Calculated properties

L12 YAl3
functional: AM05
theoretical band-gap energy: 0.00 eV

InTaO4 [Cmmm]
functional: PBE
average high-frequency dielectric constant: 5.011
zero-frequency electronic refractive index (directional average): 2.239
wavenumber of the lowest-lying optical phonon at the Brillouin zone centre (negative if imaginary): -39.58 cm-1

Mo2Co3Ni3 [Pmmm]
functional: PET-OMat-S (machine-learned potential)
volume: 11.7 Å³ per atom

InGaBSb3 [Cm], uniaxial ε_[010] = +2%, ε⊥ = 0
functional: optB88-vdW
density of states N(E) averaged over approximately EF ± 0.4 eV: 0.109 states/eV per atom

Sc2TaNbO8 [P2]
functional: r2SCAN
a-axis lattice constant: 4.821 Å
length of lattice vector b: 5.700 Å
unit cell dimension c: 5.114 Å
mass density: 5.812 g/cm3
avg. NN distance rNN: 1.951 Å
β (conventional cell): 91.28 deg

delafossite CuCrO2
functional: PBEsol
remark: not the ground state
largest atomic spin magnetic moment: 2.436 μ_B
expt.: ordered moment = 2.8 μB (single crystal, for Cr, 5 K, neutron diffraction)

YSc4InN6 [Amm2], -1.2% (001) biaxial strain
functional: r2SCAN
a-axis lattice constant: 4.560 Å
length of lattice vector b: 11.19 Å
unit cell dimension c: 6.661 Å
mass density: 4.569 g/cm3
avg. NN distance rNN: 2.156 Å
shortest In–neighbor distance in the first coordination shell: 2.222 Å

SnPbSTe [R3m], at p = 4.5 GPa
functional: rev-vdW-DF2
a-axis lattice constant: 4.248 Å
unit cell dimension c: 20.63 Å
mass density: 7.504 g/cm3
avg. NN distance rNN: 2.928 Å
largest Pb–ligand distance in the first coordination shell: 3.139 Å
relative volume variation: -7.643 %

YAl2N3 [Cmc2_1]
functional: r2SCAN
theoretical band-gap energy: 2.76 eV

Ni3Pd3Sn2 [Pmm2], on the lattice of Ni3Cu3Sn2
functional: PBEsol
density of states N(E) averaged over approximately EF ± 0.2 eV: 0.473 states/eV per atom

B2 RuAl [Pm-3m], uniaxial ε_[001] = -4.5%, ε⊥ = 0
functional: LDA
wavenumber of the lowest-lying optical phonon at the Brillouin zone centre (negative if imaginary): 345.8 cm-1

HfNb2WN4 [Pmm2], +0.5% biaxial strain in the (001) plane
functional: PBEsol
volume: 10.6 Å³ per atom

SrCaTi2O6 [I-42m], -4.5% (001) biaxial strain
functional: PBEsol
hole effective mass mh* harmonically averaged over directions: 0.785 mₑ
strain energy: 50.16 meV per atom
average in-plane normal stress (+ tensile, − compressive): -16.44 GPa

ScIn2YN4 [P3m1], +1.5% biaxial strain in the (11-20) plane
functional: PBEsol
strain energy: 2.990 meV per atom
average in-plane normal stress (+ tensile, − compressive): 2.278 GPa

Al4C2Sn [R3m], at p = 2 GPa
functional: PBE+D3(BJ)
volume: 14.8 Å³ per atom

TiSe2 [P4_2/nmc], at p = 8 GPa
functional: PBEsol
remark: without LO-TO splitting
highest Γ-point phonon frequency: 271 cm-1

RhCuAl4 [I422], +2.4% axial strain in the [001] direction
functional: PET-OMAD-S (machine-learned potential)
strain energy: 3.252 meV per atom
uniaxial stress (tension positive): 2.741 GPa

VZrSe4, isolated sheet
functional: revPBE
magnetic moment per atom: 0.19 μB/atom

InAl3O6 [R32], R3-type order, 38% pairs of dissimilar atoms
functional: PBE
formation energy: -2.60 eV per atom

Mo6SnS8 [R-3], -0.8% uniaxial strain along [0001]
functional: PBEsol
mean lateral strain ε_lat: 0.297 %

LaCd2Ge2 [P-3m1]
functional: RPBE
remark: doubtful: it includes the strain energy of another functional's geometry
formation energy: -0.32 eV per atom

HfMoN2 [P-3m1]
functional: PET-MAD-S 1.6 (machine-learned potential)
remark: without LO-TO splitting
highest Γ-point phonon frequency: 493 cm-1

B1 ScN, -2% (001) biaxial strain
functional: PET-OMat-S (machine-learned potential)
remark: without LO-TO splitting
highest Γ-point phonon frequency: 340 cm-1
expt.: ScN (Fm-3m): highest zone-centre phonon = 340.7 cm⁻¹ (film, spectroscopic ellipsometry)

Cu2P2Se7 [C2/m]
functional: MACE-MPA-0 (machine-learned potential)
volume: 25.0 Å³ per atom

SrHfSb6 [Cm]
functional: r2SCAN
theoretical band-gap energy: 0.00 eV

LaBiAl2O6 [R32], -3% biaxial strain in the (0001) plane
functional: CHGNet 0.3.0+D3(BJ) (machine-learned potential)
volume: 10.5 Å³ per atom

YAlSc8Ga2N12 [C2/m]
functional: PBEsol
theoretical lowest direct band-gap energy E_dir: 0.394 eV

TaNbSe5 [Pmn2_1]
functional: PBE
mass density: 4.280 g/cm3
avg. NN distance rNN: 2.397 Å
a-axis lattice constant: 4.783 Å
length of lattice vector b: 7.077 Å
unit cell dimension c: 15.33 Å
average first-shell bond length around the Se site: 2.656 Å

CuAu-ordered InGaSb2 [P-4m2]
functional: PBEsol
theoretical band-gap energy: 0.00 eV
expt.: Ga0.5In0.5Sb (alloy, F-43m): band gap = 0.34 eV

Sb [Pm-3m], at p = 6 GPa
functional: LDA
theoretical band-gap energy: 0.00 eV
expt.: Sb (amorphous) at ambient pressure: band gap = 0.1 eV

RuWCN [Pmm2]
functional: PBE
theoretical band-gap energy: 0.00 eV

Sn5Ge5Si6 [Cm]
functional: PBEsol
a-axis lattice constant: 27.98 Å
length of lattice vector b: 4.106 Å
unit cell dimension c: 7.202 Å
mass density: 4.668 g/cm3
avg. NN distance rNN: 2.475 Å
β (conventional cell): 104.6 deg